First-principles data

orthorhombic ScCoZn (Imma) | PET-OMat-S (machine-learned potential) | cell volume per atom 15.0 Å3/atom
ZrRhSi (Pnma) | PET-OMAD-S (machine-learned potential) | cell volume per atom 15.7 Å3/atom
LaYGa2Si2 (P-3m1) | PBEsol | cell volume per atom 20.4 Å3/atom
Hg2Zn4S3Se3 (P3m1) | PBEsol | cell volume per atom 22.7 Å3/atom
cubic MgTi2O4, +3% biaxial strain parallel to (110) | HSE06 | cell volume per atom 11.0 Å3/atom
trigonal Ca2GeSe3 (P-3m1) | r²SCAN | cell volume per atom 25.2 Å3/atom
tetragonal Ti5CuAl4 (P4/mmm) | EAM (force field) | cell volume per atom 16.8 Å3/atom
tetragonal tungsten trioxide (P4/ncc), uniaxial strain ∥ [110]: +1.5% | r²SCAN | cell volume per atom 13.8 Å3/atom [lab value: unstrained WO3 (P4/ncc): volume = 13.74 Å³/atom (diffraction)]
tetragonal Ba2LaNbO6 (I4/m), uniaxial strain ∥ [100]: -0.8% | HSE06 | cell volume per atom 16.0 Å3/atom [lab value: unstrained Ba2LaNbO6 (C2/m): volume = 15.61 Å³/atom (300 K, diffraction)]
YScGa (P4/nmm) | LDA | cell volume per atom 22.3 Å3/atom
rhombohedral Ba2LaTaO6 (R-3), -2.4% biaxial strain parallel to (10-10) | MACE-MPA-0 (machine-learned potential) | cell volume per atom 16.2 Å3/atom
monoclinic Sn2PbSi5 (Cm) | LDA | cell volume per atom 24.4 Å3/atom
orthorhombic Tl2Au2Se3S (Amm2), uniaxial strain ∥ [010]: +1.2% | HSE06 | cell volume per atom 28.0 Å3/atom
rock-salt InP (Fm-3m), -1.5% uniaxial strain along [111] | revTPSS | cell volume per atom 20.5 Å3/atom [lab value: unstrained InP (F-43m): volume = 25.03 Å³/atom (diffraction)]
SrCa2In3Bi6 (C2/m) | vdW-DF-cx | cell volume per atom 29.9 Å3/atom
cubic Cs2NaZnF6 (Fm-3m) | r²SCAN | cell volume per atom 16.5 Å3/atom
Ba2SrTeS2 (Cm) | HSE06 | cell volume per atom 34.5 Å3/atom
rhombohedral Hg2SeTe (R3m), +4.5% biaxial strain parallel to (11-20) | HISS | cell volume per atom 33.4 Å3/atom
tetragonal LuAu2Si2 (I4/mmm) | PET-OMat-S (machine-learned potential) | cell volume per atom 18.4 Å3/atom
orthorhombic HfZr3CN2 (Imm2) | MACE-MPA-0 (machine-learned potential) | cell volume per atom 14.0 Å3/atom
orthorhombic BaAu2GaGe (F222) | HSE12s | cell volume per atom 23.4 Å3/atom
Zr3In2Zn (P4/mmm) | LDA | cell volume per atom 19.5 Å3/atom
monoclinic HfZrS4 (P2/m) | SCAN+rVV10 | cell volume per atom 22.7 Å3/atom
Cs2CaMgAs2 (P-4m2) | BLYP | cell volume per atom 37.5 Å3/atom
B3 zinc oxide, uniaxial strain ∥ [110]: -0.8% | optB86b-vdW | cell volume per atom 12.1 Å3/atom [lab value: unstrained ZnO (P63mc): volume = 11.90 Å³/atom (298 K, diffraction)]
tetragonal FrRbK2OBr2 (I4mm) | PET-MAD-S 1.6+D3(BJ) (machine-learned potential) | cell volume per atom 35.0 Å3/atom
BaSi2 (P6/mmm), -1% biaxial strain in the (11-20) plane | r²SCAN | cell volume per atom 24.9 Å3/atom [lab value: unstrained BaSi2 (P6/mmm): volume = 26.87 Å³/atom (diffraction)]
monoclinic ScAlN2 (C2/m) | r²SCAN | cell volume per atom 9.9 Å3/atom
rhombohedral arsenic telluride, uniaxial strain ∥ [0001]: -3% | CHGNet 0.3.0+D3(BJ) (machine-learned potential) | cell volume per atom 26.9 Å3/atom [lab value: unstrained As2Te3 (C2/m): volume = 28.47 Å³/atom (diffraction)]
cubic Mn2CoAl (F-43m), +1.5% biaxial strain parallel to (110) | PET-OMat-S+D3(BJ) (machine-learned potential) | cell volume per atom 11.5 Å3/atom
monoclinic Sn3S4Se2 (C2/m) | rVV10 | cell volume per atom 24.9 Å3/atom
Ni3Sn (P63/mmc), -1.6% biaxial strain in the (10-10) plane | SevenNet-l3i5 (machine-learned potential) | cell volume per atom 12.8 Å3/atom [lab value: unstrained Ni3Sn (P63/mmc): volume = 12.89 Å³/atom (diffraction)]